We ran HSE06 on cubic TiAl3 and found that its energy of formation is -0.4 eV per atom. In experiments on TiAl3 (I4/mmm), the formation enthalpy is -146.44 kJ/mol (298 K).
We ran MACE-MPA-0 (machine-learned potential) on Sr2RuAlO6 (No. 225) (remark: not the ground state) and found that its energy of formation is -2.5 eV per atom.
When Sr2ScCuO6 (No. 225) is calculated with MACE-MPA-0 (machine-learned potential), the energy of formation is -2.2 eV per atom.
When BaSrMg2Zn2N4 (No. 38) is calculated with PBEsol, the energy of formation is -0.3 eV per atom.
We ran PET-OMat-S+D3(BJ) (machine-learned potential) on Zr4N4BrClI2 (No. 40) and found that its energy of formation is -1.8 eV per atom.
We ran N12 on Sc4BSb2 (No. 139) and found that its energy of formation is -0.7 eV per atom.
We ran PBEsol on Cd2GeSe4 (Ama2) (remark: doubtful: it relaxed to a cell whose proportions differ from the given one's by over 8%) and found that its energy of formation is -0.3 eV per atom.
We ran MACE-MPA-0 (machine-learned potential) on Ca3Sc2HfO9 (P-3m1) and found that its energy of formation is -3.0 eV per atom.
We ran HSE06 on β-B2O3 (Cmc21) and found that its energy of formation is -2.5 eV per atom. Measurements on B2O3 (hexagonal, P3121) find a formation enthalpy of -1272 kJ/mol.
We ran r²SCAN on NbVNi4 (No. 59) and found that its energy of formation is -0.2 eV per atom.
We ran PBEsol+D3(BJ) on C21H12OTe2 (No. 13) (remark: doubtful: it includes the strain energy of another functional's geometry) and found that its energy of formation is 0.1 eV per atom.
When KLaSn2O6 (No. 121) is calculated with optB88-vdW (remark: doubtful: it includes the strain energy of another functional's geometry), the energy of formation is -2.4 eV per atom.
When Sn4CdSe2Te3 (No. 160) is calculated with PET-OMAD-S (machine-learned potential), the energy of formation is -0.3 eV per atom.
When TaPtSi (No. 63) is calculated with r²SCAN, the energy of formation is -0.6 eV per atom.
When B7N5P2 (No. 160) is calculated with BEEF-vdW (remark: doubtful: it includes the strain energy of another functional's geometry), the energy of formation is -0.5 eV per atom.
We ran r²SCAN+SOC on TaNb3Au8 (No. 71) (remark: doubtful: it includes the strain energy of another functional's geometry) and found that its energy of formation is -0.2 eV per atom.
When Sr2ReCdO6 (Fm-3m) is calculated with r²SCAN, the energy of formation is -2.3 eV per atom.
When LiCoO2 (No. 194) is calculated with RPA@r²SCAN (remark: doubtful: it includes the strain energy of another functional's geometry), the energy of formation is -1.6 eV per atom. When LiCoO2 (R-3m) is measured, the formation enthalpy is -678.1 kJ/mol (powder, 298 K, high-temperature oxide melt drop solution calorimetry).
We ran vdW-DF2 on Be2Hg6S5Se3 (No. 156) and found that its energy of formation is -0.2 eV per atom.
We ran PBEsol on MoC (No. 194) and found that its energy of formation is 0.0 eV per atom. Experimentally, MoC (phase not stated) has a formation enthalpy of -2 kcal/mol (298 K).
We ran PBEsol on Fe2CoPt (No. 139) and found that its energy of formation is -0.1 eV per atom.
When Cu4ZnSn (P-1) is calculated with r²SCAN, the energy of formation is 0.0 eV per atom.
We ran r²SCAN on Sc2Co4SnGe (No. 129) and found that its energy of formation is -0.4 eV per atom.
When AgPbI3 (No. 63) is calculated with PBEsol, the energy of formation is -0.5 eV per atom.